Calculated properties

Formula  Symmetry  Case  expt.  Theory  Remark  Result
NaIr5Zn2Al2As  P4/nmm  -  -  r2SCAN  -  formation enthalpy -0.44 eV per atom
monoclinic In4N9P3  P2_1  -  -  HSE06  -  calculated band gap 2.59 eV
HfGeO4  I41/a  interstitial Au  -  the study of a defect (r2SCAN, against HSE06's band edges)  -  defect formation energy at mid-gap under the most favorable growth conditions 7.73 eV; formation energy of interstitial Au at mid-gap, referenced to elemental Au 7.73 eV
tetragonal Ni5Te2Zn  I4/mmm  -  -  r2SCAN  -  average volume per atom 16.9 Å³/atom
(10-13)-oriented trigonal AgAlHg surface  P-3m1  -  -  r2SCAN  -  surface energy per unit area 0.49 J/m²
orthorhombic BiO4Sc  Cmmm  -  -  HSE06  -  calculated lowest direct bandgap 1.80 eV; calculated band gap with SOC 1.85 eV
(100)-oriented tetragonal AuCoHfZn surface  I-4m2  -  -  r2SCAN  -  surface energy per unit area 1.85 J/m²
K2PaTaO6  Fm-3m  -  -  r2SCAN  -  crystallographic density Dx 6.69 g/cm3; energy relative to the most stable decomposition products 6 meV atom⁻¹; E_coh 6.45 eV per atom
stannite CZGeSe  -  -  density 5.54 g/cm³ (tetragonal stannite, calculated from X-ray cell); Cu2ZnGeSe4 (I-4): band gap 1.38 eV (powder, diffuse reflectance)  HSE06  -  calculated lowest direct bandgap 0.88 eV; crystallographic density Dx 5.45 g/cm3; energy relative to the most stable decomposition products 7 meV atom⁻¹
cubic CeO6OsRa2  Fm-3m  -  -  r2SCAN  -  bulk modulus B0 148 GPa
tetragonal CoZr2  I4/mcm  -  -  r2SCAN  -  lowest E_f (antisite pair) 2.21 eV
orthorhombic As2BeSr2  Ibam  -  -  r2SCAN+rVV10  -  average volume per atom 24.8 Å³/atom
rhombohedral Cu11S9  R3m  -  -  r2SCAN  -  calculated band gap 0.00 eV
(01-13)-oriented trigonal As12Ga23P11Si2 surface  P3m1  -  -  r2SCAN  may be polar  surface energy per unit area 0.95 J/m²
(20-25)-oriented rhombohedral CuMg2Zn3 surface  R-3m  -  -  r2SCAN  -  surface energy per unit area 1.26 J/m²
RuO2  I4/m  -  -  r2SCAN, with faces that a learned potential relaxed and DFT didn't  -  energy of formation of a 5 nm nanocrystal based on surface slabs optimised with an ML potential instead of DFT -0.932 eV per atom